Simulation summary

[DFT-LDA] LiNbOsPb (#216), same cell size and shape as LiNbOsSn (remark: without LO-TO splitting): maximum zone-center phonon frequency (no LO-TO splitting) = 403 cm⁻¹
[rVV10] C2HgN2 (#122) (remark: without LO-TO splitting): maximum zone-center phonon frequency (no LO-TO splitting) = 2188 cm⁻¹; vs experimental value: highest zone-centre phonon = 2194 cm⁻¹ (infrared spectroscopy)
[rVV10] TiSTe (P-3m1), -4.5% biaxial strain in the (0001) plane, other dimensions held (remark: without LO-TO splitting): maximum zone-center phonon frequency (no LO-TO splitting) = 382 cm⁻¹
[r2SCAN meta-GGA] Ni2B (I4/mcm) (remark: without LO-TO splitting): maximum zone-center phonon frequency (no LO-TO splitting) = 497 cm⁻¹
[r²SCAN+D3(BJ)] CaPdO3 (#182) (remark: without LO-TO splitting): maximum zone-center phonon frequency (no LO-TO splitting) = 622 cm⁻¹
[r2SCAN meta-GGA] BeZn3Te4 (#115), under biaxial strain of +2.4% in the (100) plane, other dimensions fixed (remark: without LO-TO splitting): maximum zone-center phonon frequency (no LO-TO splitting) = 435 cm⁻¹
[r²SCAN+D4] Li4HF3 (#221), [110]–[001] shear strain: +2.25% (remark: without LO-TO splitting): maximum zone-center phonon frequency (no LO-TO splitting) = 994 cm⁻¹
[PET-OMat-S (machine-learned potential)] Ti4P5 (#87) (remark: without LO-TO splitting): maximum zone-center phonon frequency (no LO-TO splitting) = 377 cm⁻¹
[HISS] Hf2GaC (R-3m) (remark: without LO-TO splitting): maximum zone-center phonon frequency (no LO-TO splitting) = 621 cm⁻¹
[DFT (PBEsol)] Zn2HgSTe2 (Imm2) (remark: without LO-TO splitting): maximum zone-center phonon frequency (no LO-TO splitting) = 246 cm⁻¹
[DFT (PBEsol)] Hg5SSe4 (#82) (remark: without LO-TO splitting): maximum zone-center phonon frequency (no LO-TO splitting) = 245 cm⁻¹
[DFT (PBEsol)] Mg5ZnO6 (#164), +1.5% (0001) biaxial strain (remark: without LO-TO splitting): maximum zone-center phonon frequency (no LO-TO splitting) = 657 cm⁻¹
[MACE-MPA-0 (machine-learned potential)] Ag2AsGaO4 (#164) (remark: without LO-TO splitting): maximum zone-center phonon frequency (no LO-TO splitting) = 592 cm⁻¹
[DFT (PBEsol)] Ti4WCu3 (#123) (remark: without LO-TO splitting): maximum zone-center phonon frequency (no LO-TO splitting) = 285 cm⁻¹
[r2SCAN meta-GGA] Zr2TiCu (#123) (remark: without LO-TO splitting): maximum zone-center phonon frequency (no LO-TO splitting) = 236 cm⁻¹
[DFT (PBEsol)] KRbPdO2 (#12) (remark: without LO-TO splitting): maximum zone-center phonon frequency (no LO-TO splitting) = 523 cm⁻¹